Calculated properties

r²SCAN run on KSbS2 [C2/c, monoclinic], uniaxial strain ε = -1.5% along [010] finished: computed bandgap energy = 1.8 eV; vs experiment: unstrained KSbS2 (C2/c): band gap 1.67 eV (polycrystal, 300 K, database entry flagged as not calculated)
DFT-LDA run on Cs2K2Mg4Bi3Sb [I4mm, tetragonal] finished: computed bandgap energy = 0.6 eV
vdW-DF-C09 run on Li2TlAlSe4 [I-4, tetragonal], (001) biaxial strain, ε = -3% finished: computed bandgap energy = 1.3 eV
PBE0-1/3 run on CuAu-I ordered In0.5Ga0.5As [P-4m2, tetragonal] finished: computed bandgap energy = 1.7 eV; vs experiment: In0.5Ga0.5As (alloy, F-43m): band gap 0.75 eV
r²SCAN run on zinc-blende ZnS [F-43m], +3% shear strain between [110] and [001] finished: computed bandgap energy = 2.6 eV; vs experiment: unstrained ZnS (β, zincblende, F-43m): band gap 3.84 eV
BLYP run on BaCa3Ag4Sn4 [C2] finished: computed bandgap energy = 0.0 eV
HSE03 run on Pb3Te4 [R-3m, rhombohedral] finished: computed bandgap energy = 0.0 eV
BEEF-vdW run on YVIr2Al [I-4m2, tetragonal] finished: computed bandgap energy = 0.0 eV